First-principles data

formula & symmetry & case & functional & remark & result & observed \\
\hline
Al1 Cu2 In1 O4 & P-3m1 & +1.6% (0001) biaxial strain, out-of-plane dimension fixed & DFT (PBEsol) & doubtful & hole mass (harmonic mean over directions) 3.073 m_e & - \\
La1 Rh1 Si3 & I4mm & - & DFT (PBEsol) & - & volume 17.6 Å³/atom & - \\
Sc2O3 & R3m & -0.5% uniaxial strain along [1-100] & PET-OMat-S+D3(BJ) (machine-learned potential) & - & volume 12.3 Å³/atom & unstrained Sc2O3 (Ia-3): volume = 11.96 Å³/atom (diffraction) \\
Mg3 Mn1 O4 & Pm-3m & -1% biaxial strain parallel to (001) & DFT (PBEsol) & - & volume 9.6 Å³/atom & - \\
Li3SnC2 & Imm2 & at 8 GPa & mBJ & - & calculated band gap 0.00 eV & - \\
C15 CaIr2 & - & - & DFT (PBEsol) & - & density of states within about 0.2 eV of the Fermi level 0.975 states/eV per atom & - \\
wakefieldite-(Nd) (NdVO4) & - & - & PBE+U & - & lattice constant a 7.436 Å; lattice constant c 6.501 Å & a = 7.331, c = 6.436 Å (powder) \\
Al2 Ca1 O6 Zr1 & P4/mmm & with the lattice vectors of SrAl2ZrO6 & DFT (PBEsol) & - & mean distance to the nearest neighbour 1.978 Å; mean distance from the Ca site to its 12 nearest neighbours 2.703 Å & - \\